| compound | space group | system | theory | remark | result | measured |
|---|---|---|---|---|---|---|
| cubic spinel Rh2CuO4 | - | - | r²SCAN | - | largest spin moment on one atom 0.307 μB | Rh2CuO4 (I41/amd): ordered moment = 0.56 μB (for Cu, reduced by quantum fluctuations, at 4 K, by neutron diffraction, on a powder) |
| h-BN | - | +0.8% uniaxial strain along [1-100] | HSE06@PBE | - | computed band gap 4.74 eV | unstrained BN (hexagonal, P63/mmc): band gap = 6.4 eV (approximate) |
| ZrSnO3 | P4mm | - | r²SCAN | - | volume 14.5 Å³ per atom | - |
| GeSi2N4 | Pm | - | optB88-vdW | - | formation energy -0.92 eV per atom | - |
| GaRu2P | P21 | - | GGA-PBE | - | mean distance from the Ru site to its first shell of neighbours 2.406 Å | - |
| HgBr | I4/mmm | +0.8% uniaxial strain along [100] | rev-vdW-DF2 | - | electron effective mass 0.32 electron masses | - |
| Mg10GeBi | C2 | +1.6% biaxial strain in the (001) plane | AM05 | - | density of states within about 0.4 eV of the Fermi level 0.436 states/eV per atom; mean in-plane stress, positive in tension 0.921 GPa | - |
| Zn2GaNi | P4/mmm | +0.5% biaxial strain in the (001) plane | PET-OMAD-S (machine-learned potential) | - | energy relative to the unstrained cell 0.264 meV/atom; mean in-plane stress, positive in tension 0.614 GPa | - |
| rutile MgF2 | - | - | r²SCAN | doubtful: it includes the strain energy of another functional's geometry | formation energy -3.82 eV per atom | formation enthalpy = -263.5 kcal/mol (single crystal, 298 K) |
| ordered CuGa0.5Al0.5O2 | P-3m1 | -1% biaxial strain in the (0001) plane | LDA | - | electron effective mass 0.53 electron masses | - |
| LaAlTe3 | P3m1 | - | GW (G0W0@PBE) | - | computed smallest direct gap 1.026 eV | - |
| GeSb2S4 | - | sheet | HSE | doubtful | electron affinity 4.83 eV | - |
| BiSnSbS4 | - | atomically thin sheet | GGA-PBEsol | without LO-TO splitting | highest zone-center phonon 267 cm⁻¹ | - |
| half-Heusler BiPtY | - | - | r²SCAN | without LO-TO splitting | highest zone-center phonon 162 cm⁻¹ | - |
| VNi2K4O6 | C2/m | - | PBE+U | - | largest spin moment on one atom 0.940 μB | - |
| In2ScP2Sb | P-6m2 | - | LDA | - | volume 27.8 Å³ per atom | - |